First-principles data

Crystal, Symmetry, Case, Theory, Result, experiment
monoclinic lanthanum yttrium lutetium oxide (LaY2LuO6), No. 8, +0.75% equibiaxial strain in (100), GGA-PBE, cell parameter a 13.42 Å; unit cell dimension b 3.572 Å; cell parameter along the c axis 6.811 Å; ρ_calc 6.689 g cm⁻³; mean nearest-neighbour (NN) spacing 2.247 Å; smallest first-neighbour distance of oxygen 2.195 Å, -
ZnSnF6, Pm, +1% biaxial strain in the (100) plane, PBE+D3(BJ), V/N 13.5 A^3/atom, unstrained ZnSnF6 (R-3): volume = 13.55 Å³/atom (diffraction)